Computed values

Crystal; Symmetry; System; expt.; Theory; Result
Ga4Al2PAs5; Cm; -1.5% biaxial strain in the (100) plane; -; DFT (PBEsol); "a 20.78 Å; unit-cell edge length b 3.927 Å; lattice parameter c 6.790 Å; volumetric mass density 4.682 g/cc; nearest-neighbor distance averaged over all atoms 2.404 Å; shortest Al–neighbor distance in the first coordination shell 2.364 Å"
rhombohedral CdZnSeTe; R3m, rhombohedral; +1.6% equibiaxial strain in (0001); -; DFT (PBE); "a 4.438 Å; lattice parameter c 21.13 Å; volumetric mass density 5.312 g/cc; nearest-neighbor distance averaged over all atoms 2.592 Å; shortest Te–neighbor distance in the first coordination shell 2.699 Å; longest Te–X distance (X = first-shell neighbor) 2.849 Å"
orthorhombic Au3In5Sn3Sb; Amm2, orthorhombic; -; -; DFT (PBEsol); "a 4.639 Å; unit-cell edge length b 9.768 Å; lattice parameter c 13.53 Å; volumetric mass density 8.899 g/cc; nearest-neighbor distance averaged over all atoms 2.853 Å; shortest Sb–neighbor distance in the first coordination shell 3.051 Å"
ZrTi2SnS8; -; nanosheet; -; DFT (PBEsol); "a 3.509 Å; unit-cell edge length b 12.20 Å; nearest-neighbor distance averaged over all atoms 2.437 Å; z_max − z_min of the atomic positions 3.266 Å; shortest Ti–neighbor distance in the first coordination shell 2.340 Å; longest Ti–X distance (X = first-shell neighbor) 2.529 Å"
rhombohedral Ti4Co7Ge3Si3; R3m, rhombohedral; -1% equibiaxial strain in (0001); -; DFT (r2SCAN); "a 10.51 Å; lattice parameter c 6.556 Å; volumetric mass density 7.192 g/cc; nearest-neighbor distance averaged over all atoms 2.368 Å; shortest Co–neighbor distance in the first coordination shell 2.264 Å; longest Co–X distance (X = first-shell neighbor) 2.698 Å"
TiGeO4; Cmmm; -0.8% biaxial strain in the (001) plane; -; DFT (PBE); "a 6.426 Å; unit-cell edge length b 6.453 Å; lattice parameter c 2.934 Å; volumetric mass density 5.036 g/cc; nearest-neighbor distance averaged over all atoms 1.927 Å; shortest Ti–neighbor distance in the first coordination shell 1.946 Å"
trigonal YAl3Ga2N6; P3m1, trigonal; -2.4% equibiaxial strain in (0001); -; DFT (PBEsol); "a 2.940 Å; lattice parameter c 14.84 Å; volumetric mass density 5.880 g/cc; nearest-neighbor distance averaged over all atoms 2.074 Å; shortest Y–neighbor distance in the first coordination shell 2.283 Å; longest Y–X distance (X = first-shell neighbor) 2.284 Å"
tetragonal AsGa2AlN4; P-4m2, tetragonal; at a pressure of 3 GPa; -; DFT (PBEsol); "a 3.193 Å; lattice parameter c 9.329 Å; volumetric mass density 5.191 g/cc; nearest-neighbor distance averaged over all atoms 1.948 Å; shortest As–neighbor distance in the first coordination shell 2.137 Å; longest As–X distance (X = first-shell neighbor) 2.137 Å"
monoclinic HfZr3C2N2; Cm, monoclinic; -0.75% equibiaxial strain in (100); -; DFT (PBE); "a 10.94 Å; unit-cell edge length b 3.256 Å; lattice parameter c 5.640 Å; volumetric mass density 8.463 g/cc; nearest-neighbor distance averaged over all atoms 2.297 Å; shortest Zr–neighbor distance in the first coordination shell 2.301 Å"
rhombohedral Ni3Fe; R-3m, rhombohedral; -1.2% strain applied along the [0001] axis; -; DFT (PBEsol); "a 2.467 Å; lattice parameter c 23.89 Å; volumetric mass density 9.175 g/cc; nearest-neighbor distance averaged over all atoms 2.447 Å; shortest Fe–neighbor distance in the first coordination shell 2.447 Å; longest Fe–X distance (X = first-shell neighbor) 2.467 Å"
orthorhombic YZnIn; Imma, orthorhombic; -1.5% strain applied along the [010] axis; -; DFT (PBE); "a 5.609 Å; unit-cell edge length b 5.873 Å; lattice parameter c 8.089 Å; volumetric mass density 6.709 g/cc; nearest-neighbor distance averaged over all atoms 2.996 Å; shortest In–neighbor distance in the first coordination shell 2.865 Å"
TaVSe5; Pm; at 2 GPa; -; DFT (PBEsol); "a 6.736 Å; unit-cell edge length b 3.704 Å; lattice parameter c 7.458 Å; volumetric mass density 5.962 g/cc; nearest-neighbor distance averaged over all atoms 2.389 Å; shortest Se–neighbor distance in the first coordination shell 2.318 Å"
high tridymite (SiO2); -; +0.8% strain applied along the [0001] axis; "unstrained SiO2 (P63/mmc): a = 5.052, c = 8.27 Å (diffraction); unstrained SiO2 (high tridymite, P63/mmc): density = 2.2 g/cm³ (given as specific gravity)"; DFT (PBEsol); "a 5.248 Å; lattice parameter c 8.651 Å; volumetric mass density 1.934 g/cc; nearest-neighbor distance averaged over all atoms 1.612 Å; shortest O–neighbor distance in the first coordination shell 1.611 Å; longest O–X distance (X = first-shell neighbor) 1.616 Å"
trigonal MgZn4O5; P3m1, trigonal; +3% strain applied along the [1-100] axis; -; DFT (PBEsol); "a 3.311 Å; lattice parameter c 25.72 Å; volumetric mass density 5.085 g/cc; nearest-neighbor distance averaged over all atoms 1.979 Å; shortest Zn–neighbor distance in the first coordination shell 1.980 Å; longest Zn–X distance (X = first-shell neighbor) 1.992 Å"
hexagonal GdCu5; -; +1% equibiaxial strain in (0001); unstrained GdCu5 (P6/mmm): a = 5.018, c = 4.117 Å (diffraction); DFT (PBEsol); "a 5.037 Å; lattice parameter c 3.987 Å; volumetric mass density 9.004 g/cc; nearest-neighbor distance averaged over all atoms 2.541 Å; shortest Gd–neighbor distance in the first coordination shell 2.908 Å; longest Gd–X distance (X = first-shell neighbor) 3.212 Å"
orthorhombic Cu5CoO4; Aea2, orthorhombic; -; -; PBE+U; "a 4.709 Å; unit-cell edge length b 10.29 Å; lattice parameter c 10.31 Å"